Calculations on FrAgCu2Se2 (C2/m) with HSE06 yield a calculated minimum direct band gap of 2.65 eV, a calculated band gap including spin-orbit coupling of 2.57 eV and a calculated lowest direct energy gap with spin–orbit effects of 2.59 eV.

With HSE06, we obtain for AgRuO4 (#82) a calculated minimum direct band gap of 0.41 eV.

With HSE06, we obtain for CoMn2Fe3(PO4)6 (#1) a calculated minimum direct band gap of 2.30 eV.

Experimentally, ZrO2 (monoclinic, P21/c) has a smallest direct gap of 5.3 eV (electron energy loss spectroscopy). Experimentally, ZrO2 (phase not stated) has a band gap of 5.8 eV (indirect). With GW (G₀W₀@r2SCAN), we obtain for ZrO2 (Pca21) a calculated minimum direct band gap of 5.97 eV, a Z(VBM) of 0.76, a Z(CBM) of 0.81, a calculated band gap including spin-orbit coupling of 5.80 eV and a calculated lowest direct energy gap with spin–orbit effects of 5.97 eV.